DFT-r2SCAN gives H3Lu2 (space group #132) a bulk elastic modulus of 85 GPa.
DFT-r2SCAN predicts that a (011) slab of Gd2NiO6Pt (space group #14) has a γ_surf of 1.60 J/m².
r²SCAN+rVV10, against HSE06's band edges predicts that Mg_i in wurtzite InSb has a depth of the deepest CTL from the closest band edge of 0.01 eV.
HSE06 with spin-orbit coupling where it matters, at 300 K predicts that Ga7AlSb8 (space group F-43m) has a HSE06 density-of-states hole mass mdh of 0.45 mₑ.
DFT-r2SCAN predicts that CuSrTe2 (space group #14) has a ρ_calc of 6.03 g/cm³, a cohesion energy of 3.48 eV per atom and a DOS at EF of 0.058 per eV per atom.
DFT-r2SCAN gives a (010) slab of Ca2Rh3Si5 (space group #72) a γ_surf of 1.28 J/m².
DFT-r2SCAN predicts that LiRuP (space group P4/nmm) has a shear modulus of elasticity of 49 GPa and a Young's modulus E of 124 GPa.
r²SCAN+rVV10 gives BaCuSe2 (space group #129) a ΔHf of -1.32 eV per atom.
DFT (LDA) predicts that a (01-13) slab of N3YZr2 (space group #164) has a γ_surf of 2.01 J/m².
r²SCAN+rVV10 gives Ca3PdPt8 (space group R3m) a ρ_calc of 13.86 g/cm³, a ΔE vs. competing phases of 10 meV per atom, a cohesion energy of 5.78 eV per atom and a DOS at EF of 0.42 per eV per atom.
DFT-r2SCAN predicts that Ac2As3H3O9 (space group #62) has a ρ_calc of 5.60 g/cm³, a ΔE vs. competing phases of 195 meV per atom and a cohesion energy of 4.72 eV per atom.
DFT-r2SCAN predicts that Ir5La7 (space group #12) has a bulk elastic modulus of 68 GPa.
r²SCAN+rVV10 gives CsCl-type CaHg (space group Pm-3m) a cell volume per atom of 25.9 A^3/atom.
r²SCAN+U predicts that MgCr2O4 (space group Cmcm) has a maximum local magnetic moment of 2.38 μ_B, a saturation magnetization of 0.00 T and a FM stabilisation energy against the most favourable competing order of -61 meV per magnetic atom. In the lab, MgCr2O4 (I41/amd) shows an ordered moment of 1.94 μB (for Cr, neutron diffraction).
DFT-r2SCAN gives Cl7SeV3 (space group #186) a ρ_calc of 3.11 g/cm³, a ΔE vs. competing phases of 21 meV per atom and a cohesion energy of 3.85 eV per atom.
r²SCAN+rVV10 predicts that Mg5Pt2Sr (space group #71) has a ρ_calc of 5.56 g/cm³, a ΔE vs. competing phases of 17 meV per atom, a cohesion energy of 3.49 eV per atom and a DOS at EF of 0.54 per eV per atom.